First-principles data

Calculations on Tl2Cd2(SO4)3 (P213) with rev-vdW-DF2 yield a unit-cell parameter a of 10.394 angstrom. Measurements on Tl2Cd2(SO4)3 (P213) find a = 10.374 Å (diffraction).
Calculations on aluminium with HSE06 yield a unit-cell parameter a of 4.020 angstrom. In the lab, Al (Fm-3m) shows a = 4.05 Å (fcc, 298 K, X-ray diffraction).